DFT results

With PBEsol, we obtain for CaB₂SiO₆ in #148 a VRH shear modulus G of 79.69 GPa, an E_VRH of 202.8 GPa, a C11 of 376.5 GPa and a C12 of 94.22 GPa.
With r2SCAN, we obtain for Si-site Pb in Mn5Si3-type Zr₅Si₃ (5.56% Pb) a cell length a of 8.030 angstrom, a c-axis length of 5.588 angstrom, a mean dopant–neighbour distance over the 11 closest atoms of 3.025 angstrom and a per-atom volume change ΔV/V_0 of 1.274 %.
Calculations on Cu-site Mn in Ag₃CuCl₄ in #121 (1 in 4) with WC (remark: doubtful: the moment doesn't fit the electron count, so bands are partly filled on this k-mesh) yield a total spin moment per cell of 4.837 μ_B and a largest local magnetic moment (spin contribution) of 4.171 μ_B.
With PBEsol, we obtain for Y₃ScC₂Se₂(112̄0) surface in #156 (5.5 Å film) an electron affinity (EA) of 3.28 eV.
Calculations on a neutral Nb vacancy defect (site 1 of 8) in ordered NbAs₀.₂₅P₀.₇₅ in #8 (32-atom cell) with PBEsol yield a mean density of states in a window of roughly ±0.4 eV centred on E_F of 0.481 states/eV per atom.
With LDA, we obtain for ZrGeO₄ in #125 (remark: doubtful) a harmonic mean of the directional hole effective masses of 2.025 mₑ.
Calculations on LaNbMnGe₂(1 0 0) surface in #119 (8.1 Å film) with rev-vdW-DF2 yield a mean density of states in a window of roughly ±0.2 eV centred on E_F of 0.817 states/eV per atom, a DOS spin polarization near E_F of 4.21 % and a largest local magnetic moment (spin contribution) of 3.002 μ_B.
When Ba2BiTaO6 (R-3) is measured, the band gap is 3.2 eV (film, 40 nm, optical absorption). Calculations on Bi-site Sb in Ba₂BiTaO₆ in #148 (1 in 4) with vdW-DF-cx yield a theoretical largest energy gap near the Fermi level of 2.380 eV and a theoretical ε(lowest unoccupied) − ε(highest occupied) of 2.380 eV.
Calculations on Hf substituting for Ti in TiNi7 in Fm-3m (1 in 4) with PBEsol+DMFT yield a maximum dynamically screened moment of a d shell in the paramagnetic state of 0.268 μ_B and a largest equal-time local magnetic moment of any d shell of 1.620 μ_B.
With HSE06, we obtain for BaAg₂SiSe₂Te₂(1 0 0) surface in #5 (3.7 Å film) a theoretical band gap E_g of 2.53 eV.
With r²SCAN+D3(BJ), we obtain for In-site Sn in AuAg₂In in #119 (1 in 8) a mean density of states in a window of roughly ±0.4 eV centred on E_F of 0.278 states/eV per atom.
Calculations on Pt2Ni3Cu5 in P-6m2 with HSE06 yield a mean density of states in a window of roughly ±0.4 eV centred on E_F of 0.445 states/eV per atom.
Calculations on GaAlBi2 in R3m with HSE06 (remark: doubtful: it includes the strain energy of another functional's geometry) yield a ΔH_f of -0.04 eV per atom.
Calculations on Mo-site Pb in β-MoGe₂ (1 in 9) with HSE06 yield an energy of substitution of 5.83 eV.
Calculations on LuTeH(112̄0) surface in #187 (3.9 Å film) with r2SCAN yield a surface energy per unit area of 0.49 J m⁻².
With SevenNet-l3i5 (machine-learned potential), we obtain for ScMoCr₄ in #216 a bulk modulus K of 208 GPa.